DFT results

| compound | symmetry | case | measured | method | remark | result |
|---|---|---|---|---|---|---|
| SnPtS4 | P-3m1 | +4.5% uniaxial strain along [1-100], other dimensions held | - | PET-OMat-S+D3(BJ) (machine-learned potential) | - | E_strained − E_unstrained 18.99 meV/atom; axial stress under uniaxial loading (tensile positive) 6.558 GPa |
| Ge7Si3 | R3m | - | - | MACE-MPA-0 (machine-learned potential) | - | cell volume per atom 22.4 Å3/atom |
| Sr3Mn2O8 | R-3m | - | - | r2SCAN meta-GGA | - | magnetic moment 0.31 μB/atom |
| TiSi3C4 | Amm2 | +1% biaxial strain in the (001) plane | - | DFT (PBEsol) | - | cell volume per atom 11.1 Å3/atom |
| LaPd2Cd | R-3m | - | - | optB86b-vdW | - | theoretical energy band gap 0.00 eV |
| Bi3InS6 | R3m | +3% biaxial strain in the (0001) plane | - | rVV10 | - | softest optical mode frequency at q = 0 (negative if unstable) 19.58 cm^-1 |
| CsRbTe2 | Pmc21 | - | - | DFT (PBEsol) | - | cell volume per atom 40.5 Å3/atom |
| Nb3WAl2 | P4/mmm | - | - | r²SCAN-L | - | cell volume per atom 16.8 Å3/atom |
| Y2LuAlO | P4/mmm | - | - | r2SCAN meta-GGA | - | ΔE_f -1.47 eV atom⁻¹ |
| NaHf2N3 | P-3m1 | +1% biaxial strain in the (0001) plane, other dimensions held | - | r2SCAN meta-GGA | - | softest optical mode frequency at q = 0 (negative if unstable) 66.08 cm^-1 |
| NaLiSrSiO4 | I-4 | - | - | HSE06 hybrid DFT | - | theoretical E_g^dir 6.792 eV |
| SiO2 | P6322 | - | SiO2 (P42/mnm): highest zone-centre phonon 966.2 cm⁻¹ (Raman) | Vashishta (force field) | without LO-TO splitting | highest Γ-point phonon frequency 584 cm^-1 |
| Tl3ClBr2 | P-3m1 | - | - | r2SCAN meta-GGA | - | ΔE_f -1.10 eV atom⁻¹ |
| WTiSe3Te | P3m1 | -4.5% biaxial strain in the (0001) plane | - | DFT-LDA | - | DOS near E_F (about ±0.4 eV) 0.456 states/eV per atom |
| Al3Ga2P3Se3 | Pmm2 | - | - | optB88-vdW | doubtful: it includes the strain energy of another functional's geometry | E_mix (ref. Ga5P3Se3 and Al5P3Se3, both Pmm2) -7.191 meV/atom |
| VAu | P4/nmm | at 8 GPa | - | r2SCAN meta-GGA | - | (V − V_0)/V_0 -4.009 % |
| D022 VAl3 | - | +0.5% biaxial strain in the (110) plane | - | r²SCAN-L | - | DOS near E_F (about ±0.2 eV) 0.234 states/eV per atom; Fermi velocity averaged over the Fermi surface 1.984 10⁵ m/s; E_strained − E_unstrained 0.568 meV/atom; half-trace of the in-plane stress tensor (compression negative) 1.681 GPa |
| Ba4SeTe3 | Pmmm | at 3 GPa | - | HSE06 hybrid DFT | - | theoretical energy band gap 2.19 eV |
| LiAuGe2 | P-6m2 | - | - | DFT-LDA | - | ΔE_f 0.57 eV atom⁻¹ |
| TeF6 | Im-3m | at 8 GPa | - | r²SCAN+D3(BJ) | without LO-TO splitting | highest Γ-point phonon frequency 775 cm^-1 |
| MnAu5 | P-62m | at 6 GPa | - | PBEsol+SOC | - | theoretical energy band gap 0.00 eV |
| Ni2SnO4 | Fd-3m | on the lattice of Ni2GeO4 | - | r²SCAN+rVV10 | - | magnetic moment 0.57 μB/atom |
| SnPbGeCSi8 | P1 | - | - | DFT (PBEsol) | - | ΔE_f 0.24 eV atom⁻¹ |
| SO2 | P212121 | +3% shear strain between [001] and [010] | - | HSE06+BSE | - | electron–hole binding energy of the lowest direct excitonic state 3.628 eV; optical gap (lowest bright exciton) 3.302 eV |